DFT results

Pd$_9$Mn$_7$ [I4/mmm], pressurized to 12 GPa / r2SCAN (remark: not the ground state) / volume strain ε$_V$ -6.671 %
Pb4Fe3O8Cl [P4/mmm], at 3 GPa / r2SCAN / atomic volume 14.4 Å³/atom [measured: Pb4Fe3O8Cl (P4mm) at ambient pressure: volume = 14.70 Å³/atom (diffraction)]
BiAgSr [P$\bar{6}$m2] / HSE06 / density of states N(E) averaged over approximately E$_F$ ± 0.2 eV 0.102 states/eV per atom / Voigt–Reuss–Hill shear modulus 19.95 GPa / E$_{Hill}$ 51.13 GPa / C$_{11}$ 92.73 GPa / C$_{12}$ 41.65 GPa / C$_{13}$ 9.32 GPa
Hg$_4$Mg$_3$Se$_2$Te$_5$ [R3m], pressurized to 4 GPa / HSE06 / computed band gap E$_g$ 0.74 eV
Ga$_2$ScN$_3$ [Amm2] / PBEsol / conduction-band effective mass 0.14 m₀
Al$_4$In$_3$AsP$_6$ [R3m] / r2SCAN / mass density 3.680 g cm⁻³ / average distance from each atom to its closest neighbor 2.428 Å / lattice constant a 4.014 Å / cell length c 69.19 Å / mean distance between the phosphorus site and the 4 closest atoms 2.447 Å
RuB [P-6m2], at 3 GPa / r2SCAN / density of states N(E) averaged over approximately E$_F$ ± 0.2 eV 0.256 states/eV per atom / average v$_F$ 7.087 10⁵ m/s
zinc-blende CdS [F$\bar{4}$3m], [110]–[001] shear strain: +2.25% / HSE06 / computed minimum direct energy gap 2.050 eV / reciprocal of the direction-averaged inverse hole effective mass 0.369 m₀ / total energy per atom referenced to zero strain 1.132 meV per atom / shear component of the stress tensor 0.624 GPa [measured: unstrained CdS (sphalerite, F-43m): band gap = 2.4 eV; unstrained CdS (wurtzite, zincblende): hole mass = 0.8 m_e (300 K)]
Ga$_4$NP$_2$As [P3m1], pressurized to 7.5 GPa / r2SCAN / computed band gap E$_g$ 0.00 eV
L10 FeNi / SevenNet-l3i5 (machine-learned potential) / ΔE (vs. P42/mmc phase) -15.90 meV per atom
Au$_3$Co [Pm$\bar{3}$m], constrained to the CoPt$_3$ lattice / PBEsol (remark: doubtful) / net magnetic moment μ 0.37 μ_B/atom
Cu3Ag3In2 [R-3m], +1.5% biaxial strain in the (10-10) plane / PBEsol / avg. in-plane stress (+ = tension) 0.833 GPa
Al$_2$Co$_3$Ti$_2$ [R3m] / r2SCAN / lattice constant a 2.771 Å / cell length c 42.59 Å / mass density 5.743 g cm⁻³ / average distance from each atom to its closest neighbor 2.529 Å
CoPd [R-3m], at 3 GPa / MN15-L / density of states N(E) averaged over approximately E$_F$ ± 0.2 eV 0.880 states/eV per atom / average v$_F$ 4.179 10⁵ m/s / spin polarization near the Fermi level -75.29 % / largest atomic spin magnetic moment 2.198 μ_B [measured: Co0.5Pd0.5 (alloy, Fm-3m) at ambient pressure: ordered moment = 1.97 μB (for Co, magnetic diffuse neutron scattering)]
C16H4Cl4N4 [P-1], +1% biaxial strain in the (010) plane, other dimensions held / r2SCAN+D3(BJ)-ATM / computed minimum direct energy gap 1.756 eV
CN$_6$O [Pnma] / rev-vdW-DF2 / lowest photon energy hν with α ≥ 10 μm⁻¹ 3.643 eV / optical reflectance for 589 nm light 12.53 % / optical constant n at 589 nm 2.096 / Im(ñ) at 589 nm 0.000 / optical constant n at 193 nm 1.314 / Im(ñ) at 193 nm 1.746
CuNb$_2$ [P6$_3$/mmc], pressurized to 5 GPa / WC / computed band gap E$_g$ 0.00 eV
C4H10F4SiS2 [P21/c], on the lattice of C4H10F4GeS2 / SCAN0 / computed band gap E$_g$ 7.69 eV
Bi$_2$NiRuTi$_2$ [I$\bar{4}$2d], under biaxial strain of +1.6% in the (001) plane, other dimensions fixed / HSE06 / conduction-band effective mass 0.76 m₀
Al$_7$LiSr$_2$ [P$\bar{4}$m2] / LDA / atomic volume 21.2 Å³/atom
Cu$_7$Nb$_6$ [R$\bar{3}$m], constrained to the Nb$_6$Pt$_7$ lattice / r2SCAN / average distance from each atom to its closest neighbor 2.655 Å / avg. 1NN shell distance (Cu site) 2.795 Å
Ir$_2$Co$_7$Y$_3$ [R$\bar{3}$m] / PBEsol / density of states N(E) averaged over approximately E$_F$ ± 0.4 eV 1.430 states/eV per atom / spin polarization near the Fermi level -32.84 % / largest atomic spin magnetic moment 1.220 μ_B
GaLiCs$_2$F$_6$ [Fm$\bar{3}$m] / PBEsol / computed minimum direct energy gap 6.139 eV
SnZnCu$_2$Se$_2$Te$_2$ [P1] / SG4 / density of states N(E) averaged over approximately E$_F$ ± 0.4 eV 0.149 states/eV per atom
hexagonal NiSrO$_3$ [P6$_3$/mmc] / vdW-DF / reciprocal of the direction-averaged inverse hole effective mass 3.649 m₀
PdPt$_2$Ca$_3$Sr [R$\bar{3}$m], R$\bar{3}$m configuration, 25% heteroatomic pairs / HISS / computed band gap E$_g$ 0.00 eV
InHf$_2$C MAX phase, -1% strain applied along the [1$\bar{1}$00] axis / MACE-MPA-0 (machine-learned potential) / total energy per atom referenced to zero strain 1.241 meV per atom / longitudinal stress in uniaxial tension (+) or compression (−) -2.264 GPa
Co7Ni2Cu [P3m1], -3.6% uniaxial strain along [0001] / r2SCAN / atomic volume 10.5 Å³/atom
In$_2$Pd [Fm$\bar{3}$m] / PET-OMat-S (machine-learned potential) / longitudinal wave speed c$_L$ in a polycrystal 3.439 km s⁻¹ / v$_t$ (polycrystal) 1.549 km s⁻¹ / Debye temperature derived from elastic moduli 184.0 K
Sn$_2$Li$_2$YCa [P$\bar{3}$m1] / OFR2 / density of states N(E) averaged over approximately E$_F$ ± 0.2 eV 0.448 states/eV per atom
PuSbTe [P4/nmm] / r2SCAN / density of states N(E) averaged over approximately E$_F$ ± 0.2 eV 0.368 states/eV per atom / spin polarization near the Fermi level 52.36 % / largest atomic spin magnetic moment 5.052 μ_B
Pt3TeSSe4 [P3m1] / LDA / optical reflectance for 589 nm light 52.33 % / optical constant n at 589 nm 3.799 / Im(ñ) at 589 nm 2.974 / optical constant n at 193 nm 1.763 / Im(ñ) at 193 nm 1.881